RPBE//rev-vdW-DF2 gives the reaction CH₂CH* + O* → CH₂C* + OH* on the W(110) surface a ΔE‡ from the separately adsorbed reactants of 1.67 eV.
ωB97M-V/SMD//B3LYP-D4 gives the aqueous cleavage of the Si-Si bond of Si(OH)3-SiH3 (a cluster model of silicon) by F⁻ with NH4⁺ (3 further explicit waters, etchant at 1 mol/L, its parts already together, associative path) (remark: this method missed its lab check) a free energy of the product complex with respect to the isolated reactants at 25 °C of -92.5 kJ mol⁻¹.
PBEsol gives a random distribution of aluminum vacancies in Ni₂Al₃ (P3̄m1) (concentration 10% on the aluminum sublattice, 6.0 per 100 sites overall) a typical dNN(Ni–Ni) of 2.63 Å, a typical nearest-neighbor distance from Ni to Al of 2.39 Å and a typical dNN(Al–Al) of 2.72 Å.
vdW-DF2 gives H adatom on clean Cu(111) (areal density of adsorbates: 1.14 nm⁻²) (remark: the same calculation in r2SCAN+rVV10 missed its lab check) a binding energy to the surface (negative if bound) of -2.37 eV and an adsorption energy per half H₂ molecule consumed, free H₂ as reference of 0.08 eV.
As measured, the (110) surface of Nb (Im-3m) has a work function of 4.63 eV ((110) face). PBEsol predicts that Nb(110) (Im3̄m) (assuming the surface does not reconstruct) (remark: not checked against measurements) has a work function Φ of 4.62 eV.
harmonic transition-state theory on RPBE//rev-vdW-DF2 predicts that *MoI₄ + *SiCl₃ → *MoI₃ + *SiCl₃I on Si-terminated Mo₃Si(110) has a log10 of the forward reaction rate per site in s⁻¹ at unit coverages and 200 °C of 1.5, a log10 of the forward reaction rate per site in s⁻¹ at unit coverages and 300 °C of 3.5 and a log10 of the forward reaction rate per site in s⁻¹ at unit coverages and 400 °C of 4.9.
HSE06 on r2SCAN geometries gives the recoil ejection of O from the surface of bare wurtzite ZnO(10-10) (kick along the outward normal to the O atom, which has 3 O-Zn bonds to the surface and is outermost, 1.34 nm² cell at 0 K) (remark: not checked against measurements) an unrelaxed removal energy of neutral O (all atoms fixed) of 6.00 eV.
rev-vdW-DF2 predicts that H transfer from adsorbed cyclo[C(CH₃)(SiH₂)CHCHCHCH] to the Si-terminated PtSi(011) surface (indexed with b < a < c) to form adsorbed cyclo[C(CH₃)(SiH)CHCHCHCH] (remark: not checked against measurements) has a surface reaction energy ΔE, each adsorbate in its own cell of -0.19 eV.
r2SCAN predicts that an O atom (bonded to 3 Ga; 3.66 Å from the defect) at interstitial H (charge -1; as H on metal; nearest metals In at 1.8 Å, Ga at 1.8 Å, Zn at 2.8 Å, Ga at 3.0 Å and In at 3.1 Å) in amorphous In-Ga-Zn-O (In:Ga:Zn = 2:3:1) (remark: not checked against measurements; a learned potential made the glass; usually not the lowest form at this charge; without the cell's charged background, about 0.2 eV higher per unit of positive charge; with the core hole its sign may differ) has an initial-state O 1s core-level shift (CLS) from the mean O binding energy in the defect-free film of 0.85 eV and an initial-state O 1s core-level binding energy shift relative to the same atom in the defect-free structure of -0.01 eV.
r2SCAN+rVV10 predicts that the reaction Al-O + H2S → Al-SH + H-O of one molecule with one Al-O bond in Al₂O₃ in non-crystalline form (TS for attack on Al at one typical site: 1.75 Å bond, Al with 4 O neighbors, leaving O with 3 Al neighbors, angles to the bond 123° and 132°) (remark: a learned potential made the glass; other bonds change too; the attacked bond doesn't fully break) has a Bader atomic charge Q of the attacked aluminum centre of 2.48 e, a Bader charge q(O) of the leaving atom of -1.55 e, a Bader charge q of the S from the incoming molecule of -0.69 e and a Bader charge on the transferred H atom of 0.58 e.
HSE06 predicts that the yttrium interstitial (Yᵢ) in diamond cubic Si (Fd3̄m) (charge +2, spin 1/2, about C3v symmetry, nucleus: Si with 4 Si at 2.35 to 2.36 Å, 4.55 Å from the atom with the most spin, mean of 3 alike) (remark: the isotropic part lacks core polarization) has a weakest principal silicon-29 hyperfine coupling of -20.7 MHz, a ²⁹Si hyperfine parameter A2 (principal values ordered by magnitude) of -20.9 MHz and a largest-magnitude principal component of A(²⁹Si) of -21.8 MHz.
r2SCAN on HSE06 geometries gives an arsenic-on-hafnium substitution (As_Hf) in baddeleyite-type HfO₂ (charge 0, spin 1/2, about C1 symmetry, nucleus: As with 3 O at 1.79 to 1.81 Å, part of the defect and with the most spin) (remark: this charge is never the stable one) a ⁷⁵As NQCC of -83.7 MHz and a Voronoi spin population of the atom of 0.328 electrons.
RPBE predicts that C (Fd3̄m) (tensile loading in the [111] direction, uniaxial stress state) (remark: not checked against measurements) has an engineering tensile strain at peak stress of 12.5 %.
LAK ΔSCF on r2SCAN geometries predicts that a Ga atom (neighbours O at 1.81, 1.82, 1.86 and 1.90 Å; nearest metal Zn at 3.09 Å; 2.46 Å from the defect) at interstitial H (charge +1; as a hydroxyl; nearest metals Ga at 2.5 Å, Ga at 2.6 Å, In at 2.6 Å, Ga at 2.9 Å and Zn at 3.1 Å) in amorphous InGaZnO4 (remark: not checked against measurements; a learned potential made the glass; without the cell's charged background, about 0.2 eV higher per unit of positive charge) has a Ga 2p XPS binding energy shift vs. the mean over Ga atoms in the defect-free film of 0.32 eV.
PW6B95-D3(BJ)//ωB97X-D3(BJ) predicts that the product complex of the gas-phase ligand exchange GeCl4 + AlH(CH3)2 → GeHCl3 + Al(CH3)2Cl (singlet) (remark: not checked against measurements) has a H − H(separated reactants) at 298 K of -149.0 kJ mol⁻¹.
r2SCAN+rVV10 gives a C atom (in a molecule with no bond to the surface; bonded to 3 H and C; one of 3 alike) of intact adsorbed dicobalt hexacarbonyl tert-butylacetylene on amorphous SiO₂ with 4.1 Si-CH₃ groups/nm² (adsorbed at an areal density of 0.69/nm²) (remark: one small patch, and a learned potential made the glass) a bonded C–H distance of 1.09 Å, a d_C-C of 1.54 Å and a perpendicular height above the outermost heavy atom of the adsorbate-free substrate of 1.9 Å.
ωB97X-D3(BJ) gives gaseous WI6⁺ (doublet, rearranged, cation of: tungsten hexaiodide) a stockholder (Hirshfeld) charge on W of 0.23 e, a lowest Hirshfeld partial charge on any I atom of 0.09 e, a maximum Hirshfeld partial charge among the I atoms of 0.22 e, a Hirshfeld Nα − Nβ for the W atom of 0.75, a minimum I atomic spin population (Hirshfeld) of 0.00 and a maximum Hirshfeld spin population on a single I atom of 0.09.
ωB97M-V//PBE0-D3(BJ) predicts that the gas-phase reaction MoO2Br2 + NH3 → MoO2Br(NH2) + HBr (remark: not checked against measurements; the barrier from the reactants' complex may be much higher) has a HTS − ΣH(separated reactants) at 298 K, one step of 75.9 kJ mol⁻¹, a ΔG^‡ at 298 K, 1 bar for one step, referenced to isolated reactants of 117 kJ mol⁻¹, a ΔG^‡ at 500 K, 1 bar for one step, referenced to isolated reactants of 147 kJ mol⁻¹ and a ΔG^‡ at 700 K, 1 bar for one step, referenced to isolated reactants of 176 kJ mol⁻¹.
ωB97M-V//ωB97X-D3(BJ) predicts that gaseous Mo(NtBu)(OH)2 (name: (tert-butylimido)dihydroxomolybdenum) (remark: a ground state's spin is unsure) has a singlet–triplet splitting ΔEST (triplet minus singlet, no ZPE) of 0.08 eV.
r2SCAN gives an O atom (bonded to 4 In; 3.84 Å from the defect) at an O vacancy holding two H (charge +2; as one H on metal and a hydroxyl; the missing O was bonded to 3 In; nearest metals In at 1.8 Å, In at 2.2 Å, In at 2.3 Å, In at 3.7 Å and In at 3.7 Å) in amorphous InGaO_x (In/Ga = 3/1) (remark: such values missed their lab check; a learned potential made the glass) a C_Q (e²qQ/h) of ¹⁷O of 3.91 MHz and a quadrupolar asymmetry parameter ηQ of 0.48.
HSE06 on r2SCAN geometries predicts that an In atom (bonded to 6 O at 2.04 to 2.50 Å) in amorphous InZnO_x (In/Zn = 5/1) (pristine, quenched model 1) (remark: such values missed their lab check, which had only other elements; a learned potential made the glass) has a C_Q(¹¹⁵In) of -326 MHz.
r2SCAN+rVV10 gives the reaction AlMe3 → C3H8Al* + H* (by C-H scission; AlMe3 = trimethylaluminium) at a full inhibitor layer of aniline (bound by aniline → C6H6N* + ½ H2; 1.9 per nm²) on bare Ru(0001) (1.57 nm² cell) (remark: an unconfirmed saddle; other bonds change too) a transition-state C–H distance (reacting atoms) of 1.50 Å, a transition-state H–Ru distance (reacting atoms) of 2.55 Å and a transition-state C–Ru distance (reacting atoms) of 2.33 Å.
r2SCAN gives F occupying the oxygen site in amorphous 2:1:2 In-Ga-Zn oxide (charge state +1, fluoride ion, bond lengths F–Zn 2.24 Å, F–In 2.26 and 2.31 Å) (remark: a learned potential made the glass) a highest harmonic wavenumber of the defect with the host atoms frozen of 274 cm-1 and a Bader charge on that F atom of -0.79 e.
ωB97M-V/SMD//B3LYP-D4 predicts that acetic acid-induced Si–O scission in Si(OH)₂F-OSi(OH)₃ (a cluster mimicking SiO₂) in aqueous medium (3 added explicit waters, c(etchant) = 1 mol/L, along the associative path) (remark: this method missed its lab check) has a maximum Gibbs energy rise from the reactants or any minimum to a later transition state at 25 °C of 70.9 kJ mol⁻¹, a log10 of the Eyring rate constant per bond (s⁻¹) at 25 °C and 1 M etchant of 0.4 and a base-10 logarithm of the second-order rate constant per bond in L/(mol·s) from the Eyring equation at 25 °C and infinite dilution of 0.4.
transition-state theory on ωB97M-V//PBE0-D3(BJ) gives the gas-phase reaction TiCp2Me2 + NH3 → TiCp2Me(NH2) + CH4 (remark: not checked against measurements; the barrier from the reactants' complex may be much higher) a common logarithm of the pseudo-unimolecular rate constant in s⁻¹ at 200 °C with the co-reactant at 100 Pa of -13.9, a common logarithm of the pseudo-unimolecular rate constant in s⁻¹ at 300 °C with the co-reactant at 100 Pa of -11.2 and a common logarithm of the pseudo-unimolecular rate constant in s⁻¹ at 400 °C with the co-reactant at 100 Pa of -9.2.
rev-vdW-DF2//r2SCAN+rVV10 gives the reaction AsH2* → AsH* + H* (decomposition of an adsorbed fragment; the group's H moves to a surface As atom that is three or more bonds from its site, and its As atom bonds to a surface Ga atom that is two bonds from its site) at a threefold atom at the trench's edge and the dimer atom that it bears (Ga-AsH2 and As-H) on otherwise bare β2(2×4)-reconstructed GaAs(001) surface (in-plane supercell area 2.55 nm²) (remark: not checked against measurements) an E_rxn of 0.58 eV.
rev-vdW-DF2 predicts that adsorbed CH₄ on Ni(111) has a length of the C–H bond in the adsorbed state of 1.10 Å.
ωB97M-V//ωB97X-D3(BJ) predicts that the gas-phase dissociation n-C4F9⁺ → C2F5 + C2F4⁺ (parent molecule: nonafluorobutyl radical) (remark: not checked against measurements) has a D(0 K) of 2.49 eV.
r2SCAN+rVV10 gives a calcium-on-indium substitution (Ca_In) in zincblende InAs (F4̄3m) an unpaired-spin count for q = 0 of 1, an unpaired-spin count for q = -1 of 0.0 and a Ca local moment for q = 0 (PAW sphere) of 0.03 Bohr magnetons.
r2SCAN-D4/SMD//B3LYP-D4 with no outer waters gives the aqueous conversion of [YF3(H2O)4] (capped octahedral, singlet) to [YF3(H2O)5] (dodecahedral, singlet) (reaction balanced with liquid water) (remark: not checked against measurements) a standard Gibbs free energy change at 25 °C of 6.8 kJ mol⁻¹.
ωB97M-V//r2SCAN+rVV10 predicts that the reaction SiH2(g) + NH2* → NH(SiH3)* (insertion in a surface bond) at a surface Ga atom on GaN(0001) with co-adsorbed H on surrounding sites (θ_H = 0.75 ML, neighbouring Ga site occupied by H, cell area 1.05 nm²) (remark: not checked against measurements; a structure isn't fully relaxed; the surface rearranged as it relaxed) has an energy of adsorption before reaction, with negative values for bound states of -3.85 eV and a reaction energy relative to the separated reactants of -3.16 eV.
RPBE//r2SCAN+rVV10 predicts that the etch step Br2(g) → 2 Br (each on 1 Ni) (Br2 breaking its Br-Br bond) on bare NiO(100) surface (1.38 nm² slab cell) (remark: not checked against measurements; a structure isn't fully relaxed; its electronic state is in doubt; no Hubbard U) has a reaction energy from the separated reactants to the product of -0.93 eV.